Simulation summary

According to DD-r2SCANH+SOC, Ga2TeSe [P-6m2] has a calculated VBM–CBM gap of 1.1 eV. In experiments on GaTe0.5Se0.5 (alloy, monoclinic, C2/m), the band gap is 1.8 eV (nanostructure, photoluminescence).

According to r2SCAN+D3(BJ), ordered Hf$_{0.5}$Ti$_{0.5}$Se$_2$ [No. 12] has an ω$_{max}$(Γ) of the simulation cell of 296.1 1/cm.

At the r2SCAN+D3(BJ) level, H2SO4 [C2/c] (at 3 GPa) shows a lattice parameter b of 4.311 Å, a D$_{calc}$ of 2.495 g/cm3, an avg. NN distance r$_{NN}$ of 1.184 Å, a shortest O–X distance (X in the first shell) of 1.001 Å and a maximum first-shell O–neighbour separation r$_{max}$ of 1.428 Å. Measurements on H2SO4 (C2/c) find a = 8.181, b = 4.696, c = 8.563 Å (113 K, diffraction, on the paper's own axes).

At the r2SCAN+rVV10 level, TaMoSe$_2$Te$_2$ [No. 156] (+1.6% biaxial strain parallel to (0001)) (remark: without LO-TO splitting) shows an ω$_{max}$(Γ) of 307 1/cm.

According to HISS, CaMgRb$_2$I$_6$ [No. 6] has a calculated minimum direct band gap of 4.365 eV.

According to DFT-HSE06, Ti2WIn [P4/mmm] (+1% uniaxial strain along [110]) has a min. optical phonon freq. at Γ (imag. as negative) of 118.2 1/cm.

At the vdW-DF3-opt2 level, Mg$_4$IrCu [No. 97] (under an applied pressure of 10 GPa) shows an atomic volume of 16 Å3/atom.

At the DFT-PBEsol level, ZrPt [No. 51] shows a ΔE$_f$ of -1.0 eV atom⁻¹. Experiment gives ZrPt (Cmcm) a formation enthalpy of -190 kJ/mol.